Calculated properties

When the point defect Ag_{In} in LiRuIn2 (space group #225) (1 in 16) is calculated with GGA-PBE, the a-axis length is 6.511 angstrom, the mean distance between the dopant and its 8 nearest neighbours is 2.803 angstrom and the lattice volume change on a per-atom basis is -0.599 %. We ran GGA-PBEsol on the point defect C_{N} in molybdenum mononitride (space group #194) (1 in 16) and found that its energy of substitution is 0.63 eV. When Hf2Zr2Si4Se3S (space group #107) is calculated with PET-OMAD-S (machine-learned potential), the heat of formation is -1.17 eV atom⁻¹. We ran HSE06@PBE on the (10-10) face of MgZnO2 (space group #166) (4.3 Å film) and found that its electron affinity is 3.01 eV. When PdNiAl3 (space group #156) is calculated with DFT-LDA, the a-axis length is 4.067 angstrom and the c lattice constant is 5.001 angstrom. We ran GGA-PBEsol on Sn4S6TeSe (space group #160) and found that its mass density is 4.888 g/cm³, its nearest-neighbor distance averaged over all atoms is 2.617 angstrom, its a-axis length is 7.593 angstrom, its c lattice constant is 17.84 angstrom, its average bond length from Se to its 3 closest atoms is 2.711 angstrom and its average bond length from Te to its 3 closest atoms is 2.883 angstrom. We ran PBE+D3 on the point defect V_{Ge}× in Si3Ge3N8 (space group #146) (28-atom cell) and found that its total spin moment per cell is 4.001 Bohr magnetons and its largest local magnetic moment (spin contribution) is 0.506 Bohr magnetons. We ran rSCAN on the (110) face of Na2BrF (space group #123) (14.0 Å film) and found that its VBM depth below vacuum is 6.87 eV. We ran DFT-LDA on Mn3Pd3Si2Ge (space group #174) (remark: doubtful: the cell and its end members may not have kept one structure) and found that its ΔE_mix vs. P-62m MnPdGe and P-62m MnPdSi is -6.429 meV atom⁻¹. We ran revPBE+D3 on the point defect C_{N} (site 1 of 2) in beta-silicon nitride (space group #176) (1 in 24) and found that its calculated maximum gap around the Fermi energy is 2.691 eV and its calculated E_LUMO − E_HOMO is 0.949 eV. In the lab, undoped Si3N4 (amorphous) shows a band gap of 5.0 eV (approximate value). We ran PW91 on the (010) face of cementite-type Pd3P (7.4 Å film) and found that its near-Fermi-level density of states (DOS, window half-width ≈ 0.2 eV) is 0.368 states/eV per atom. We ran GGA-PBEsol on the (11-20) face of Li2Si (space group #166) (6.5 Å film) and found that its calculated bandgap energy is 0.00 eV. When Sr4Al3InSn4 (space group #156) is calculated with GGA-PBEsol, the near-Fermi-level density of states (DOS, window half-width ≈ 0.4 eV) is 0.215 states/eV per atom and the ΔE_mix vs. P63/mmc SrInSn and P63/mmc SrAlSn is 5.68 meV atom⁻¹. When Sr3GaN3 (space group #176) is calculated with PBE+D3(BJ), the volume per atom is 19.0 Å³ per atom. Measurements on it find a volume of 19.25 Å³/atom (235 K, diffraction). We ran r2SCAN+D3(BJ) on Sb substituting for Hf in HfZrS4 (space group P2/m) (1 in 4) and found that its energy of substitution is 5.31 eV. When Bi substituting for W in WMoS2Te2 (space group P-6m2) (1 in 4) is calculated with PW91, the calculated E_LUMO − E_HOMO is 0.000 eV.